Calculated properties

crystal & symmetry & system & theory & remark & volume per atom [Å3/atom] & expt. \\
\hline
tetragonal PdPtNi$_2$Ge$_2$ & P4mm, No. 99 & superlattice period 1 + 1 & GGA-PBEsol & - & 13 & - \\
orthorhombic KGaOTe & Pmm2, No. 25 & - & PBEsol+D3(BJ) & - & 24 & - \\
orthorhombic Mn$_4$Fe$_2$AlGa & Pmmm, No. 47 & superlattice period 2 + 2 & GGA-PBEsol & - & 12 & - \\
tetragonal Ti$_4$CN & I$\bar{4}$m2, No. 119 & superlattice period 1 + 1 & BEEF-vdW & - & 13 & - \\
MgCdZn2Se4 & Pmm2 & - & HSE & - & 25 & - \\
tetragonal Ba$_2$ZrNbO$_6$ & P4/mmm, No. 123 & superlattice period 1 + 1 & MACE-MPA-0 (machine-learned potential) & - & 15 & - \\
tetragonal Fe$_4$MnCoPt$_4$Ni$_2$ & P4mm, No. 99 & superlattice period 1 + 1 & MACE-MPA-0 (machine-learned potential) & - & 13 & - \\
rhombohedral CsRhS$_2$ & R$\bar{3}$m, No. 166 & - & GGA-PBEsol & - & 22 & - \\
B82-Zr$_2$Al & - & - & r²SCAN & - & 21 & - \\
cubic NiGe$_2$ & Fm$\bar{3}$m, No. 225 & - & rSCAN & - & 15 & - \\
trigonal ordered Pd$_2$Te$_{0.5}$S$_{0.5}$ & P$\bar{3}$m1, No. 164 & superlattice period 2 + 2 & r2SCAN+rVV10 & - & 18 & - \\
InCrFBr2 & P4/mmm & - & GGA-PBEsol & - & 22 & - \\
orthorhombic Cu$_2$TlInSe$_4$ & P222$_1$, No. 17 & superlattice period 2 + 2 & GGA-PBEsol & - & 25 & - \\
trigonal PdTeSe & P3m1, No. 156 & superlattice period 1 + 1 & DFT-LDA & - & 21 & - \\
cubic IrSn$_2$ & Fm$\bar{3}$m, No. 225 & - & PET-OMAD-S (machine-learned potential) & - & 21 & volume 21.22 Å³/atom (diffraction) \\
V2Pd & P4/nmm & - & GGA-PBEsol & - & 14 & - \\
tetragonal YbPdPtPb & P4/mmm, No. 123 & superlattice period 2 + 2 & r²SCAN & doubtful: two programs disagree under PBEsol & 20 & - \\
CdNiSn2N4 & I-4 & 1 + 1 superlattice & r²SCAN & - & 14 & - \\
C15 ZrV2 & Fd-3m & - & PET-MAD-S 1.6 (machine-learned potential) & - & 17 & volume 17.23 Å³/atom (diffraction) \\
SiGeO4 & I-4 & 1 + 1 superlattice & PET-MAD-S 1.6 (machine-learned potential) & - & 15 & - \\
tetragonal ordered InSe$_{0.5}$S$_{0.5}$ & P4/nmm, No. 129 & superlattice period 2 + 2 & MACE-MPA-0 (machine-learned potential) & - & 25 & - \\
MnCoFe6Pd2Ni2 & Pm & 2 + 2 superlattice & GGA-PBEsol & doubtful & 12 & - \\
rock-salt PbTe & Fm-3m & - & DFT-LDA & - & 32 & volume 33.61 Å³/atom (298 K, diffraction) \\
Hf4InGaC2 & R-3m & 1 + 1 superlattice & HSE & - & 17 & - \\
zinc-blende GaN & F-43m & - & DFT-LDA & - & 11 & GaN (P63mc): volume 11.52 Å³/atom (diffraction) \\
HfMoTa2O8 & P2/m & 1 + 1 superlattice & rev-vdW-DF2 & - & 13 & - \\
tetragonal SmMnGa & P4/nmm, No. 129 & - & SevenNet-l3i5 (machine-learned potential) & - & 21 & - \\
monoclinic Na$_4$SiGeO$_6$ & Cm, No. 8 & superlattice period 1 + 1 & MACE-MPA-0 (machine-learned potential) & - & 14 & - \\
tetragonal Rb$_2$MnBr$_4$ & I4/mmm, No. 139 & - & GGA-PBEsol & not the ground state & 33 & - \\
rutile GeO$_2$ & P4$_2$/mnm, No. 136 & - & PET-OMat-S (machine-learned potential) & - & 10 & volume 9.21 Å³/atom (diffraction) \\
CoFeAl4 & P4/mmm & - & HSE & doubtful & 13 & - \\
trigonal BaSrAu$_2$As$_2$ & P$\bar{3}$m1, No. 164 & superlattice period 1 + 1 & GGA-PBEsol & - & 25 & - \\